Computed values

We ran QSGW on SnPtO4 (P2/m) and found that its calculated band gap is 2.18 eV.

When trigonal Ru₂Pt (P3̄m1, trigonal) (at 20 GPa) is calculated with r²SCAN, the total magnetic moment per atom is 0.49 Bohr magnetons per atom.

We ran HSE06 on MgSnBr6 (R-3) and found that its volumetric mass density is 4.428 g/cm^3, its mean nearest-neighbour distance is 2.640 angstrom, its lattice constant a is 6.690 angstrom, its length of lattice vector c is 18.07 angstrom and its mean bond length between the Br site and its 2 nearest neighbours is 2.667 angstrom.

When tetragonal PtPdZnGa (P4mm, tetragonal) (on the lattice of PtPdAgGa) is calculated with r²SCAN, the DOS within ~0.2 eV of E_F is 0.296 states/eV per atom, the avg. Fermi velocity v_F is 8.068 10⁵ m/s, the polycrystalline shear modulus in the Voigt-Reuss-Hill approximation is 35.93 GPa, the Hill Young's modulus E_H is 98.13 GPa, the c11 is 186.7 GPa and the c12 is 77.47 GPa.

When monoclinic Ni₂Ag₂Cu₃Al₃ (Cm, monoclinic) (at 3 GPa) is calculated with EAM (force field), the volume is 14.6 Å³ per atom.

When orthorhombic CaMg₂Ru (Cmcm, orthorhombic) is calculated with LDA, the DOS within ~0.2 eV of E_F is 0.498 states/eV per atom.

We ran PBEsol on Ti2Fe2Rh2AlGa (P-4m2) and found that its lowest zone-center optical phonon frequency (negative if imaginary) is 148.8 cm^-1.

When rhombohedral MgCdSeTe (R3m, rhombohedral) is calculated with PBEsol, the c13 is 28.73 GPa, the c33 is 66.06 GPa, the c44 is 11.68 GPa, the Poisson's ratio (Hill) is 0.353, the aggregate compressional wave velocity V_P is 3.608 km/s and the shear sound speed (polycrystalline) is 1.721 km/s.

When monoclinic LaY₂Sc₃O₉ (Cm, monoclinic) is calculated with HSE06, the mean bond length between the Sc site and its 6 nearest neighbours is 2.195 angstrom.

When monoclinic GaAl₃As₂P₂ (Pm, monoclinic) (-3% uniaxial strain along [010]) is calculated with SevenNet-0+D3(BJ) (machine-learned potential), the volume is 21.2 Å³ per atom.

We ran PBE0 on orthorhombic MnGaNO (Pca2₁, orthorhombic) (remark: not the ground state) and found that its strong optical absorption onset E_onset at 10 μm⁻¹ is 4.924 eV, its optical reflectance for 589 nm light is 12.96 %, its extinction coefficient k at 589 nm is 0.000, its index of refraction at 193 nm is 2.465 and its extinction coefficient k at 193 nm is 0.418.

We ran CHGNet 0.3.0+D3(BJ) (machine-learned potential) on MgMoN2 (P63/mmc) (-0.5% uniaxial strain along [11-20]) and found that its volume is 9.6 Å³ per atom. Experimentally, unstrained MgMoN2 (P63/mmc) has a volume of 9.68 Å³/atom (298 K, diffraction).

When MnBi2FeO6 (R-3) is calculated with PBEsol, the E_f is -1.40 eV atom⁻¹.

We ran B1WC on chalcopyrite AgAlS2 (I-42d) (+2% biaxial strain in the (100) plane) and found that its calculated direct gap E_g,dir is 2.980 eV. Experimentally, unstrained AgAlS2 (I-42d) has a band gap of 3.13 eV (single crystal, room-temperature gap).

We ran PET-OMat-S (machine-learned potential) on Nb4W2Ta3 (P-3m1) and found that its volume is 17.7 Å³ per atom.

We ran PET-OMat-S (machine-learned potential) on monoclinic Pd₅Ag (C2/m, monoclinic) (-2% biaxial strain in the (001) plane) and found that its volume is 15.4 Å³ per atom.

We ran vdW-DF2 on rhombohedral Co₂In₂Cu (R3m, rhombohedral) (on the lattice of Co2Ag2Cu) and found that its DOS within ~0.2 eV of E_F is 1.022 states/eV per atom, its spin polarisation near the Fermi level is -42.30 % and its largest on-site spin moment is 1.219 μB.

We ran HSE06 on monoclinic V₅Se₂S₂ (C2/m, monoclinic) (+3.6% biaxial strain in the (001) plane) and found that its DOS within ~0.2 eV of E_F is 0.424 states/eV per atom, its E(ε) − E(0) is 29.83 meV/atom and its mean biaxial stress (tension positive) is 8.213 GPa.

We ran r²SCAN on MoO2 (Pa-3) (on the lattice of RuO2) and found that its total magnetic moment per atom is 0.66 Bohr magnetons per atom.

We ran HSE06 on tetragonal CuScS₂ (P4̄m2, tetragonal) and found that its strong optical absorption onset E_onset at 10 μm⁻¹ is 3.269 eV, its optical reflectance for 589 nm light is 20.46 %, its index of refraction at 589 nm is 2.652, its extinction coefficient k at 589 nm is 0.000, its index of refraction at 193 nm is 2.162 and its extinction coefficient k at 193 nm is 1.190.

When orthorhombic Sc₂PSe (Pmmn, orthorhombic) is calculated with optPBE-vdW, the volume is 19.9 Å³ per atom.

When ScZn2SbO6 (R3) is calculated with PBEsol (remark: without LO-TO splitting), the highest-frequency Γ mode without LO–TO splitting is 703 cm^-1.

We ran r²SCAN on monoclinic NiCu₆ (C2/m, monoclinic) (+1.5% uniaxial strain along [010], other dimensions held) and found that its mean nearest-neighbour distance is 2.503 angstrom, its shortest center-to-vertex distance in the Ni coordination polyhedron is 2.502 angstrom and its maximum distance from Ni to its first-shell neighbors is 2.555 angstrom.

We ran rev-vdW-DF2 on tetragonal Ti₂Nb₂WRu₃ (P4mm, tetragonal) (remark: doubtful: it includes the strain energy of another functional's geometry) and found that its E_f is -0.39 eV atom⁻¹.